First-principles data

Q: What does r²SCAN give for BrClI2KRb (P1)?
A: The mean high-frequency relative permittivity is 3.176 and the polarization-averaged long-wavelength refractive index is 1.782.

Q: What does LDA give for HgTl2Cl2 (I4/mmm)?
A: The mean high-frequency relative permittivity is 4.411 and the polarization-averaged long-wavelength refractive index is 2.100.

Q: What does r²SCAN+D3(BJ) give for Cd2S3SeZn2 (C2)?
A: The mean high-frequency relative permittivity is 5.746 and the polarization-averaged long-wavelength refractive index is 2.397.

Task: estimate the r²SCAN+D3(BJ)-ATM result for Li2SbSe4Y (P2/m).
Answer: mean high-frequency relative permittivity 8.553 and polarization-averaged long-wavelength refractive index 2.925

Task: estimate the AM05 result for Al3C2GaO2 (Fmm2) (+1.6% [010] uniaxial strain) (remark: doubtful).
Answer: mean high-frequency relative permittivity 5.815 and polarization-averaged long-wavelength refractive index 2.411

Task: estimate the PBEsol result for Cu2GaBTeSe3 (P1) (remark: doubtful).
Answer: mean high-frequency relative permittivity 11.59 and polarization-averaged long-wavelength refractive index 3.404

Task: estimate the GAM result for GeSe4Sr2 (Ama2).
Answer: mean high-frequency relative permittivity 5.744 and polarization-averaged long-wavelength refractive index 2.397

Task: estimate the LDA result for Ag2MgTe2 (P-3m1) (remark: doubtful).
Answer: mean high-frequency relative permittivity 13.86 and polarization-averaged long-wavelength refractive index 3.723

Task: estimate the PBEsol result for As2CuSc3Te2 (P-4m2) (remark: doubtful).
Answer: mean high-frequency relative permittivity 10.13 and polarization-averaged long-wavelength refractive index 3.183

Task: estimate the PBEsol result for KS2SeSn (P1).
Answer: mean high-frequency relative permittivity 5.964 and polarization-averaged long-wavelength refractive index 2.442

Q: What does r²SCAN+D3(BJ) give for AlBiLiO6Sc (R3)?
A: The mean high-frequency relative permittivity is 4.587 and the polarization-averaged long-wavelength refractive index is 2.142.

Task: estimate the AK13 result for Li2AcBSe3S (Cm).
Answer: mean high-frequency relative permittivity 5.218 and polarization-averaged long-wavelength refractive index 2.284

Q: What does EV93 give for AgSe2Y (P-3m1)?
A: The mean high-frequency relative permittivity is 8.827 and the polarization-averaged long-wavelength refractive index is 2.971.

Q: What does PBEsol give for ordered In0.25Al0.75Sb (I-42m) (biaxially strained by -2% in the (100) plane) (remark: doubtful)?
A: The mean high-frequency relative permittivity is 12.87 and the polarization-averaged long-wavelength refractive index is 3.587.

Q: What does r²SCAN+D3(BJ)-ATM give for BaSrSi8O18 (P312)?
A: The mean high-frequency relative permittivity is 2.718, the polarization-averaged long-wavelength refractive index is 1.649 and the extraordinary minus ordinary refractive index is -0.020.

Task: estimate the r²SCAN result for BeCu2S4Si (I-42m).
Answer: mean high-frequency relative permittivity 6.590 and polarization-averaged long-wavelength refractive index 2.567

Q: What does r²SCAN+D3(BJ)-ATM give for tantalum pentoxide (Ta2O5) (Cmmm)?
A: The mean high-frequency relative permittivity is 4.905 and the polarization-averaged long-wavelength refractive index is 2.215.
Experimentally, Ta2O5 (phase not stated) has an electronic permittivity of 4.84 (refractive index squared) and a refractive index of 2.27 (at 488 nm).

Q: What does r²SCAN give for GaAl3Sb4 (Pmm2)?
A: The mean high-frequency relative permittivity is 11.25 and the polarization-averaged long-wavelength refractive index is 3.354.

Task: estimate the r²SCAN+D4 result for Cs2Rb2AuI2Cl (P2/m).
Answer: mean high-frequency relative permittivity 2.811 and polarization-averaged long-wavelength refractive index 1.677

Q: What does EV93 give for LiS2Sc (R3m)?
A: The mean high-frequency relative permittivity is 5.462, the polarization-averaged long-wavelength refractive index is 2.337 and the extraordinary minus ordinary refractive index is -0.457.

Q: What does PBEsol give for KTlCu2Br3Cl (P1)?
A: The mean high-frequency relative permittivity is 4.254 and the polarization-averaged long-wavelength refractive index is 2.062.

Task: estimate the PBEsol result for strontium titanate (SrTiO3) (R-3).
Answer: mean high-frequency relative permittivity 4.681, polarization-averaged long-wavelength refractive index 2.163 and extraordinary minus ordinary refractive index -0.214
Measurements on SrTiO3 (Pm-3m) find an electronic permittivity of 5.8 (powder, infrared reflectivity fit). Measurements on SrTiO3 (cubic, Pm-3m) find a refractive index of 2.41 (mean index). Measurements on SrTiO3 (phase not stated) find a size of the birefringence of 0.0024 (single crystal, fully 18O-substituted, approximate low-temperature maximum, under 1.40 kV/cm along [110], rotating analyzer).

Q: What does PBEsol give for CdLiRbSe2 (I-4m2)?
A: The mean high-frequency relative permittivity is 5.319, the polarization-averaged long-wavelength refractive index is 2.306 and the extraordinary minus ordinary refractive index is -0.135.

Task: estimate the EV93 result for Al3As4In2P (I-4m2).
Answer: mean high-frequency relative permittivity 9.396 and polarization-averaged long-wavelength refractive index 3.065

Q: What does LDA give for AlRhF6 (R-3)?
A: The mean high-frequency relative permittivity is 3.024, the polarization-averaged long-wavelength refractive index is 1.739 and the extraordinary minus ordinary refractive index is 0.073.

Q: What does PBEsol give for Cs2HgTe2 (I4/mmm)?
A: The mean high-frequency relative permittivity is 3.803, the lowest photon energy hν with α ≥ 10 μm⁻¹ is 2.863 eV, the reflectance R at λ = 589 nm is 18.09 %, the RI at 589 nm is 2.479, the optical constant k at λ = 589 nm is 0.035 and the RI at 193 nm is 1.331.

Task: estimate the PBEsol result for orthorhombic indium vanadate.
Answer: mean high-frequency relative permittivity 4.138 and polarization-averaged long-wavelength refractive index 2.034

Q: What does LDA give for cubic double perovskite barium magnesium tungstate?
A: The mean high-frequency relative permittivity is 4.598, the polarization-averaged long-wavelength refractive index is 2.144 and the extraordinary minus ordinary refractive index is 0.000.

Q: What does PBEsol give for MgCdSi2As4 (I-4) (+2.4% uniaxial strain along [110]) (remark: doubtful)?
A: The mean high-frequency relative permittivity is 11.96 and the polarization-averaged long-wavelength refractive index is 3.459.

Task: estimate the AK13 result for GaMg2N4P (Pmn21) (biaxially strained by -1.6% in the (001) plane).
Answer: mean high-frequency relative permittivity 4.047 and polarization-averaged long-wavelength refractive index 2.012

Task: estimate the LDA result for ilmenite-type ZnSnO3 (R-3).
Answer: mean high-frequency relative permittivity 4.709, polarization-averaged long-wavelength refractive index 2.170 and extraordinary minus ordinary refractive index -0.063

Q: What does HLE16 give for In2Na2OSe3 (C2) (in the unit cell of Na2Ga2OSe3)?
A: The mean high-frequency relative permittivity is 4.278 and the polarization-averaged long-wavelength refractive index is 2.068.